Crystal & Space group & Case & Functional & Remark & Calculated band gap [eV] & lab value \\
\hline
Co$_{2}$HfSi$_{2}$ & #139 & biaxially strained by -0.75% in the (100) plane & r2SCAN+rVV10 & - & 0.00 & - \\
Zr$_{2}$SnPtS$_{8}$ & #156 & lattice parameters set to Zr$_{2}$SnPtSe$_{8}$ values & HSE12 & - & 1.75 & - \\
In$_{4}$N$_{2}$PSb & #156 & biaxially strained by -1% in the (0001) plane & HSEsol & - & 0.00 & - \\
Cu$_{2}$HgSnS$_{2}$Se$_{2}$ & #42 & - & HLE17 & - & 0.21 & - \\
Sn$_{3}$TeSe$_{5}$ & #146 & - & HSE06+D3(BJ) & - & 0.95 & - \\
4H-SnS$_{2}$ & - & biaxially strained by -1% in the (0001) plane & DD-r2SCANH & - & 2.40 & unstrained SnS2 (4-layer polytype, P63mc): band gap 2.22 eV (optical absorption) \\
MgIrZn$_{2}$ & #123 & - & vdW-DF-cx & - & 0.00 & - \\
ScAgSn & #187 & - & HSE06 & - & 0.00 & - \\
Zn4SeS2Te & I-4 & +1% biaxial strain in the (100) plane & HSE06 & - & 2.54 & - \\
RbKPdBr$_{3}$Cl & #6 & - & HSE06 & - & 2.77 & - \\
Ge$_{2}$C & #141 & - & LAK & - & 0.00 & - \\
TiNbTa4 & F-43m & on the lattice of TiNbCr4 & HSE06 & - & 0.00 & - \\
Ag$_{2}$CdSiTe$_{4}$ & #121 & lattice parameters set to Ag$_{2}$ZnSiTe$_{4}$ values & BLYP & - & 0.43 & - \\
CdCN2 & I-42d & on the lattice of ZnCN2 & HSE06 & doubtful: a control may not isolate what it is meant to, or may not be quite as described & 3.78 & - \\
Mn$_{4}$GaC & #97 & - & PBEsol & not the ground state; doubtful & 0.00 & - \\
Ca$_{2}$CoNiIn$_{4}$ & #38 & lattice parameters set to Ca$_{2}$NiAuIn$_{4}$ values & r2SCAN & - & 0.00 & - \\